According to LDA, Ni2 Si2 Zr1 (Fmmm) has a N(E) within ~0.4 eV of EF of 0.592 states/eV per atom.
At the LDA level, Cl3 H4 N1 Sn1 (R3) (remark: doubtful: it relaxed to a cell whose proportions differ from the given one's by over 8%) shows a calculated electronic band gap of 1.21 eV.
In experiments on unstrained BaSi2 (P-3m1), the volume is 25.20 Å³/atom (diffraction). At the r²SCAN level, trigonal BaSi2 (P-3m1) (-2.25% biaxial strain in the (11-20) plane) shows a mean atomic volume of 24.7 Å³ per atom.
According to SevenNet-l3i5 (machine-learned potential), B19 TiPd (Pmma) (+1.12% shear, axes [001] and [100]) has an E_strained − E_unstrained of 0.053 meV per atom and a shear stress τ of 0.095 GPa.
At the r²SCAN level, LiGaSeS (I212121) shows an E_f of -1.13 eV per atom.
According to r²SCAN, N2 Zn3 (P-3m1) has a N(E) within ~0.2 eV of EF of 0.028 states/eV per atom.
According to PBEsol, Al3 Co1 Ta2 (R-3m) (P = 7.5 GPa) has a N(E) within ~0.2 eV of EF of 0.755 states/eV per atom, a ħω_p (directional average) of 3.743 eV, an intraband plasma frequency ωp (E ∥ ab) of 3.690 eV, a (ρλ)_avg over directions of 12.22 10⁻¹⁶ Ω m², a basal-plane ρλ of 12.90 10⁻¹⁶ Ω m² and a (ρλ)_c of 11.05 10⁻¹⁶ Ω m².
According to r²SCANh, BaMgAg2Te2F2 (P4mm) has a calculated electronic band gap of 1.16 eV.
According to vdW-DF3-opt2, GeBi2Se4 (R3m) has a mean atomic volume of 27.8 Å³ per atom.
According to LDA, O (P4_2/mnm) has a net spin moment of 1.00 Bohr magnetons per atom.
According to PET-MAD-S 1.6 (machine-learned potential), wurtzite GaAs (+4.5% shear, axes [0001] and [11-20]) has an E_strained − E_unstrained of 4.790 meV per atom and a shear stress τ of 1.510 GPa.
According to SOGGA11, Cd1 Hg2 Mg1 Se4 (I-42m) has a hole effective mass (harmonic mean over directions) of 0.336 m0.
According to PBEsol, Al4 Ni1 Rh1 (I422) has a basal-plane ρλ of 7.181 10⁻¹⁶ Ω m², a (ρλ)_c of 15.02 10⁻¹⁶ Ω m² and a Voigt-Reuss-Hill Poisson ratio ν_VRH of 0.333.
At the vdW-DF-C09 level, Nb4C2SeSTe2 (Cm) (+1.5% biaxial strain in the (100) plane, other dimensions held) shows a calculated electronic band gap of 0.00 eV.
At the PBEsol level, Cu2 Ge4 Nb1 V1 (P4mm) shows a mean atomic volume of 14.3 Å³ per atom.
At the PBEsol level, Cd2 Mg2 S3 Se1 (Pmm2) (P = 1 GPa) shows a lowest optical-branch frequency at the BZ center (negative for an imaginary mode) of 42.29 cm-1, a one-third of the trace of the high-frequency dielectric tensor of 5.294 and a directionally averaged long-wavelength refractive index of 2.301.
According to PBEsol, Cu2 F5 O1 P1 (Imm2) (remark: doubtful) has a one-third of the trace of the high-frequency dielectric tensor of 2.608 and a directionally averaged long-wavelength refractive index of 1.615.
According to r²SCAN, CaScSb (P4/nmm) (remark: doubtful) has an intrinsic resistivity at 300 K of 87.5 uOhm cm.
According to MACE-MPA-0 (machine-learned potential), Sr4ZnCdBi4 (Cm) (+1.2% biaxial strain in the (001) plane) (remark: without LO-TO splitting) has an ω_max(Γ) of 129 cm-1.
According to HSE12s, BaSrMnWO6 (F-43m) has a net spin moment of 0.50 Bohr magnetons per atom.
At the r²SCAN level, Ba4 P1 Sn1 (P4/mmm) shows a calculated density of 4.473 g/cm^3, a mean nearest-neighbour (NN) spacing of 3.426 Å, a lattice parameter along the a axis of 5.683 Å, a lattice parameter c of 8.036 Å and an average Ba-site bond length (10 nearest neighbors) of 3.804 Å.
According to r²SCAN, Mn1 Pt1 Ta1 Ti1 (F-43m) (remark: doubtful: the cells may be in different spin or electronic states, so their differences needn't come from the stated change) has a N(E) within ~0.2 eV of EF of 1.089 states/eV per atom and a ⟨vF⟩ of 3.133 10⁵ m/s.
At the MACE-MPA-0+D3(BJ) (machine-learned potential) level, Al1 As1 S1 Si1 (P3m1) shows a lowest optical-branch frequency at the BZ center (negative for an imaginary mode) of 76.51 cm-1.
According to r²SCAN, Br6 P1 Rb1 (C2/m) (under biaxial strain of +3% in the (001) plane) has a lowest optical-branch frequency at the BZ center (negative for an imaginary mode) of 24.10 cm-1.